Within r2SCAN+rVV10, Fr2IBr5 (Fmmm) is found to have a calculated band gap of 2.02 eV.
Within HSE06 hybrid DFT, LiZnInP2 (P-4m2) is found to have a calculated band gap of 1.74 eV.
Rb2AgGaBr6 (I4/m) was studied in r2SCAN+rVV10, where its calculated band gap equals 0.87 eV.
Within HSE06 hybrid DFT, Cs2P3 (R-3c) is found to have a calculated band gap of 1.67 eV.
KTi2F7 (Amm2) was studied in r2SCAN+U, where its calculated band gap equals 1.69 eV.
Within r2SCAN+U, calcium tungstate (CaWO4) (P2/c) is found to have a calculated band gap of 4.02 eV.
NiVO3 (R-3) was studied in HSE06 hybrid DFT, where its calculated band gap equals 2.60 eV.
Cs2P4O11 (C2) was studied in r2SCAN meta-GGA, where its calculated band gap equals 5.83 eV.
Rb2PbMo2O8 (R-3m) was studied in r2SCAN meta-GGA, where its calculated band gap equals 3.84 eV.
Within GW (G₀W₀@r2SCAN), mixed-valence perovskite CsAuCl3 (start: r²SCAN) is found to have a calculated band gap of 1.12 eV.
In the lab, CsInSe2 (phase not stated) shows a band gap of 2.81 eV. CsInSe2 (I4/mcm) was studied in r2SCANh, where its calculated band gap equals 2.82 eV.
Be2P2O7 (C2/m) was studied in r2SCAN+rVV10, where its calculated band gap equals 6.73 eV.
Within r2SCAN meta-GGA, Ca2Rh3B (R-3m) is found to have a calculated band gap of 0.00 eV.
Within r2SCAN+U+rVV10, LiMnPO4·6H2O (R3) is found to have a calculated band gap of 3.96 eV.
BaLu2F8 (C2/m) was studied in HSE06 hybrid DFT, where its calculated band gap equals 9.45 eV.
In2SnTeBr2 (Cmmm) was studied in HSE06 hybrid DFT, where its calculated band gap equals 0.67 eV.
BaSrF4 (R-3m) was studied in HSE06 hybrid DFT, where its calculated band gap equals 8.73 eV.
CsCu3S2 (P-3m1) was studied in DD-r2SCANH with spin-orbit coupling, where its calculated band gap equals 3.03 eV.
In the lab, CaIn2S4 (Fd-3m) shows a band gap of 1.98 eV. cubic calcium indium sulfide was studied in HSE06 hybrid DFT, where its calculated band gap equals 2.75 eV.
Measurements on HgTe (phase not stated) find a band gap of 0.0 eV (zero-gap material). cinnabar mercury telluride was studied in r2SCAN meta-GGA, where its calculated band gap equals 0.96 eV.
Lu2Co3Si (P6_3/mmc) was studied in r2SCAN meta-GGA, where its calculated band gap equals 0.00 eV.
Within r2SCAN meta-GGA, vanadium(III) oxyfluoride (VOF) (Pmn2_1) is found to have a calculated band gap of 0.00 eV.
MgMoO3(SeO3) (P21) was studied in HSE06 hybrid DFT, where its calculated band gap equals 4.61 eV.
Within r2SCAN meta-GGA, ruthenarsenite (ruthenium arsenide) is found to have a calculated band gap of 0.00 eV.
IrSiAs (Pmn2_1) was studied in HSE06 hybrid DFT, where its calculated band gap equals 0.32 eV.
In experiments on MgAl2S4 (Pnma), the optical gap is 4.33 eV (at 13 K, by optical absorption, on a single crystal). Within HSE06 hybrid DFT, magnesium thioaluminate (MgAl2S4) (Pc) is found to have a calculated band gap of 4.84 eV.
Within r2SCAN+U, Cs3Li2Mn2O8 (Cm) is found to have a calculated band gap of 0.00 eV.
monoclinic rubidium molybdate was studied in HSE06 hybrid DFT, where its calculated band gap equals 6.00 eV.
LuB3O6 (P2_1) was studied in GGA-PBE, where its calculated band gap equals 5.36 eV.
VCo2Pt2 (I4/mmm) was studied in r2SCAN meta-GGA, where its calculated band gap equals 0.00 eV.
ZrTi4C5 (I4/m) was studied in GGA-PBE, where its calculated band gap equals 0.00 eV.
Within GGA-PBE, BaAl2Te4 (P4/nbm) is found to have a calculated band gap of 1.57 eV.